Computed values

Ge3 Pb1 Si2 Sn4 (R3m) | PET-OMAD-S (machine-learned potential) | mean atomic volume 28.5 A^3/atom
As1 Ir1 Te1 (Pmn21), -1% (100) biaxial strain | rSCAN | mean atomic volume 20.4 A^3/atom
orthorhombic BaSi2, -2% uniaxial strain parallel to [010] | DFT (r2SCAN) | mean atomic volume 29.3 A^3/atom; vs measured: unstrained BaSi2 (Pnma): volume 29.03 Å³/atom (diffraction)
LaGaSi (Pmmm) | optPBE-vdW | mean atomic volume 22.8 A^3/atom
α-WO3 (P4/nmm), -3.6% (100) biaxial strain | PET-OMAD-S (machine-learned potential) (remark: doubtful: the cell's symmetry or starting geometry may have kept it from a lower structure) | mean atomic volume 13.5 A^3/atom; vs measured: unstrained WO3 (P4/nmm): volume 13.83 Å³/atom (diffraction)
Hf1 N1 Ta1 (P4/nmm) | hybrid DFT (HSE06) | mean atomic volume 14.1 A^3/atom
Tb2B (R-3m) | SevenNet-l3i5 (machine-learned potential) (remark: doubtful: it relaxed to a cell whose proportions differ from the given one's by over 8%) | mean atomic volume 25.0 A^3/atom
Pb4 Sr1 Y1 (I-4m2) | DFT (r2SCAN) | mean atomic volume 33.4 A^3/atom